{"formula": "Ga2CoY", "sg": "No. 63", "xc": "DFT-PBEsol", "computed band-gap energy [eV]": 0.00}
{"formula": "PtIrNiMn", "sg": "No. 47", "case": "using the VNiIrPt cell parameters", "xc": "r2SCAN+rVV10", "total magnetic moment per atom [μ_B/atom]": 1.11}
{"formula": "Hf3Ag2AuZn6", "sg": "Immm", "xc": "DFT (r2SCAN)", "aggregate compressional wave velocity VP [km s⁻¹]": 3.898, "speed of sound (shear waves, polycrystal) [km s⁻¹]": 1.801, "Debye temperature from elastic wave velocities [K]": 238.3}
{"formula": "CsSnFBr2", "sg": "P21/m", "xc": "WC", "conduction-band effective mass [m_e]": 0.48}
{"formula": "VCrBa2SO5", "sg": "No. 107", "xc": "DFT-PBEsol", "remark": "not the ground state", "maximum atom-resolved spin moment [μB]": 2.325}
{"formula": "PbSiS2Se2", "sg": "No. 5", "xc": "LAK", "volume [Å³ per atom]": 29.4}
{"formula": "In3Ni2IrMg3", "sg": "No. 189", "xc": "MACE-MPA-0 (machine-learned potential)", "second-order elastic constant C44 [GPa]": 31.13, "ν_VRH": 0.314, "aggregate compressional wave velocity VP [km s⁻¹]": 3.965, "speed of sound (shear waves, polycrystal) [km s⁻¹]": 2.066, "Debye temperature from elastic wave velocities [K]": 264.5}
{"formula": "InZnSc2", "sg": "No. 123", "case": "[100], [001] shear strain component = +2.25%", "xc": "r2SCAN+SOC", "average DOS within approximately ±0.2 eV of the Fermi level [states/eV per atom]": 0.673, "Fermi-surface average of vF [10⁵ m/s]": 3.140, "E_strain [meV per atom]": 2.388, "τ [GPa]": 1.666}
{"formula": "GaZrGe2", "sg": "No. 139", "xc": "hybrid DFT (HSE06)", "computed band-gap energy [eV]": 0.00}
{"formula": "NiPtSr", "sg": "No. 74", "xc": "vdW-DF2", "average DOS within approximately ±0.4 eV of the Fermi level [states/eV per atom]": 0.794}
{"formula": "Hf2AgCu", "sg": "P4mm", "xc": "PET-MAD-S 1.6 (machine-learned potential)", "remark": "without LO-TO splitting", "highest optical phonon frequency at Γ [1/cm]": 165}
{"formula": "InNi2Zn", "sg": "No. 194", "xc": "DFT-PBEsol", "average DOS within approximately ±0.2 eV of the Fermi level [states/eV per atom]": 0.561, "Hill shear modulus [GPa]": 57.11, "aggregate Young's modulus Y (VRH) [GPa]": 150.8, "second-order elastic constant C11 [GPa]": 223.1, "second-order elastic constant C12 [GPa]": 108.6, "second-order elastic constant C13 [GPa]": 92.77}
{"formula": "2H-WSe2", "case": "[11-20], [0001] shear strain component = +4.5%", "observed": "unstrained WSe2 (layer-type, P63/mmc): band gap = 1.2 eV", "xc": "HSE06+D3", "computed band-gap energy [eV]": 1.52}
{"formula": "TiO2(B)", "sg": "No. 12", "case": "+1% [001] uniaxial strain", "observed": "unstrained TiO2 (phase not stated): refractive index = 2.7 (in the visible); unstrained TiO2 (rutile, P42/mnm): electronic permittivity = 7.37 (weighted mean over directions)", "xc": "r2SCAN+D3(BJ)-ATM", "mean high-frequency relative permittivity": 5.521, "isotropically averaged refractive index n(λ → ∞)": 2.350}
{"formula": "β-TeO3", "case": "(0001)-plane biaxial strain: -1.2%", "observed": "unstrained TeO3 (R-3c): volume = 11.27 Å³/atom (diffraction)", "xc": "PET-OMat-S (machine-learned potential)", "volume [Å³ per atom]": 12.0}
{"formula": "Ga4As3Sb", "sg": "No. 160", "xc": "DFT-PBEsol", "volume [Å³ per atom]": 24.1}
{"formula": "Cu5Si", "sg": "No. 189", "xc": "PET-MAD-S 1.6 (machine-learned potential)", "second-order elastic constant C44 [GPa]": 59.43, "ν_VRH": 0.313, "aggregate compressional wave velocity VP [km s⁻¹]": 5.267, "speed of sound (shear waves, polycrystal) [km s⁻¹]": 2.750, "Debye temperature from elastic wave velocities [K]": 405.7}
{"formula": "NbAlBa2O6", "sg": "No. 225", "xc": "DD-RSH-CAM", "computed band-gap energy [eV]": 5.68}
{"formula": "MgHg4Te5", "sg": "R3m", "case": "on the lattice of CdHg4Te5", "xc": "DFT (r2SCAN)", "computed band-gap energy [eV]": 0.00}
{"formula": "Bi3In2Ga3Sb2", "sg": "No. 5", "xc": "PET-OMat-S (machine-learned potential)", "compression modulus [GPa]": 35}
{"formula": "MnP-type NiSi", "sg": "Pnma", "case": "+2.25% uniaxial strain along [010]", "observed": "unstrained NiSi (Pnma): band gap = 0 eV (a metal, no gap)", "xc": "DFT-PBEsol", "computed band-gap energy [eV]": 0.00}
{"formula": "Ga3InP2Sb2", "sg": "No. 115", "xc": "DFT (r2SCAN)", "remark": "without LO-TO splitting", "highest optical phonon frequency at Γ [1/cm]": 327}
{"formula": "Ga4Ti2Y", "sg": "No. 139", "xc": "hybrid DFT (HSE06)", "remark": "doubtful: it includes the strain energy of another functional's geometry", "ΔHf [eV per atom]": -0.60}
{"formula": "Cu2SiS3", "sg": "No. 44", "xc": "DFT (r2SCAN)", "conduction-band effective mass [m_e]": 0.40}